{"compound": "Ruddlesden–Popper Sr3Ti2O7", "space_group": "I4/mmm", "system": "+1.5% shear strain between [100] and [001]", "observed": "unstrained Sr3Ti2O7 (layered perovskite, I4/mmm): band gap 3.2 eV", "method": "HSE06", "calculated band gap [eV]": 3.4}
{"compound": "orthorhombic MgCa2S3", "space_group": "Immm", "method": "r2SCAN", "calculated band gap [eV]": 3.1}
{"compound": "tetragonal digallium pentatelluride", "space_group": "I4/m", "system": "+3.6% shear strain between [001] and [110]", "observed": "Ga2Te5 (I4/m): smallest direct gap 1.36 eV (film, optical absorption corrected for scattering)", "method": "LDA", "calculated band gap [eV]": 0.9}
{"compound": "Y5In", "space_group": "P4/mmm", "method": "HSE06", "calculated band gap [eV]": 0.0}
{"compound": "tetragonal Sr2TeH2", "space_group": "I4/mmm", "system": "on the lattice of Ca2TeH2", "method": "MS2", "calculated band gap [eV]": 1.8}
{"compound": "orthorhombic SnSi3", "space_group": "Imm2", "system": "+1.6% uniaxial strain along [001], other dimensions held", "method": "mBEEF", "calculated band gap [eV]": 0.5}
{"compound": "FeZnSn2O6", "space_group": "R3", "method": "TASK", "remark": "doubtful: the cell's symmetry or starting geometry may have kept it from a lower structure", "calculated band gap [eV]": 0.0}
{"compound": "cubic MgZn3S4", "space_group": "P-43m", "observed": "Zn0.75Mg0.25S (alloy, P63mc): band gap 3.95 eV (film, 300 K, optical transmission)", "method": "MGGAC", "calculated band gap [eV]": 3.6}
{"compound": "rhombohedral Li2MgZnN2", "space_group": "R3m", "method": "HSE06", "calculated band gap [eV]": 2.6}
{"compound": "tetragonal RuIn3", "space_group": "P4_2/mnm", "system": "+2.4% biaxial strain in the (110) plane, other dimensions held", "method": "HSE06", "calculated band gap [eV]": 0.6}
{"compound": "TaWMo4", "space_group": "Cmmm", "system": "-2% biaxial strain in the (010) plane", "method": "HSE06", "calculated band gap [eV]": 0.0}
{"compound": "BaLaZn2Si2", "space_group": "P-3m1", "system": "+2% biaxial strain in the (0001) plane, other dimensions held", "method": "HSE06", "calculated band gap [eV]": 0.0}
{"compound": "trigonal Ta2TiCo9", "space_group": "P-3m1", "method": "HSE06", "calculated band gap [eV]": 0.0}
{"compound": "rhombohedral calcium titanate", "space_group": "R-3", "observed": "CaTiO3 (Pnma): band gap 3.6 eV (approximate)", "method": "LDA", "calculated band gap [eV]": 3.6}
{"compound": "vulcanite copper monotelluride", "space_group": "Pmmn", "method": "HSE12s+SOC", "calculated band gap [eV]": 0.0}
{"compound": "trigonal MnTaGaC", "space_group": "P-3m1", "method": "r2SCAN", "calculated band gap [eV]": 0.0}
{"compound": "rhombohedral Ti4WMo3C4", "space_group": "R3m", "method": "PBEsol", "calculated band gap [eV]": 0.0}
{"compound": "monoclinic NbMnTe4", "space_group": "P2/m", "system": "on the lattice of IrMnTe4", "method": "N12", "calculated band gap [eV]": 0.0}
{"compound": "trigonal LuTiSbO6", "space_group": "P312", "method": "HSE06", "calculated band gap [eV]": 4.6}
{"compound": "trigonal B6PAs3Sb2", "space_group": "P3m1", "method": "HISS", "calculated band gap [eV]": 1.3}
{"compound": "rhombohedral Zn2STe", "space_group": "R3m", "system": "+3.6% shear strain between [0001] and [1-100]", "observed": "unstrained ZnS0.5Te0.5 (alloy): band gap 2.36 eV", "method": "HSE06", "calculated band gap [eV]": 1.2}
{"compound": "cubic TlPN2", "space_group": "Fd-3m", "method": "DD-PBE0", "calculated band gap [eV]": 1.9}
{"compound": "monoclinic Li6YLuAs4", "space_group": "C2/m", "system": "+1% biaxial strain in the (100) plane", "method": "TASK", "calculated band gap [eV]": 1.1}
{"compound": "cubic Co3PtN", "space_group": "Pm-3m", "system": "+2% biaxial strain in the (001) plane", "method": "PBEsol+DMFT", "calculated band gap [eV]": 0.0}